{"formula": "PtPd2NiSi4", "sg": "Pm, #6", "case": "4.5 GPa", "xc": "PET-MAD-S 1.6 (machine-learned potential)", "volume per atom [Å^3/atom]": 13.8}
{"formula": "TiCo", "sg": "Pm-3m", "xc": "DFT (LDA)", "remark": "not the ground state; doubtful", "volume per atom [Å^3/atom]": 12.2}
{"formula": "zirconium titanate", "sg": "P-4m2, #115", "xc": "DFT (PBE)", "volume per atom [Å^3/atom]": 10.9}
{"formula": "Sc2Se3", "sg": "Pnma", "case": "+2% biaxial strain in the (100) plane", "xc": "DFT (r2SCAN)", "volume per atom [Å^3/atom]": 21.9}
{"formula": "L12 Pt3Sn", "sg": "Pm-3m, #221", "case": "8 GPa", "xc": "DFT (PBEsol)", "volume per atom [Å^3/atom]": 15.7, "experiment": "Pt3Sn (Pm-3m) at ambient pressure: volume 16.00 Å³/atom (diffraction)"}
{"formula": "LiPtCd2", "sg": "Fm-3m, #225", "xc": "DFT (r2SCAN)", "volume per atom [Å^3/atom]": 17.2}
{"formula": "lanthanum orthoantimonate", "sg": "Cmc21, #36", "xc": "DFT (PBE)", "volume per atom [Å^3/atom]": 14.1}
{"formula": "Al2B3N2P3", "sg": "Cm, #8", "case": "+1.5% uniaxial strain parallel to [010]", "xc": "MACE-MPA-0 (machine-learned potential)", "volume per atom [Å^3/atom]": 12.4}
{"formula": "Zr", "sg": "Fm-3m", "xc": "LAK", "volume per atom [Å^3/atom]": 24.9, "experiment": "Zr (Im-3m): volume 23.72 Å³/atom (diffraction)"}
{"formula": "TaSi2C3", "sg": "P3m1, #156", "xc": "DFT (PBE)", "volume per atom [Å^3/atom]": 11.8}
{"formula": "zinc-blende carborundum", "case": "ε_biax = +1% in the (001) plane", "xc": "DFT (PBE)", "volume per atom [Å^3/atom]": 10.6, "experiment": "unstrained SiC (F-43m): volume 10.35 Å³/atom (diffraction)"}
{"formula": "Al2NP", "sg": "R-3m, #166", "xc": "MACE-MPA-0 (machine-learned potential)", "volume per atom [Å^3/atom]": 11.8}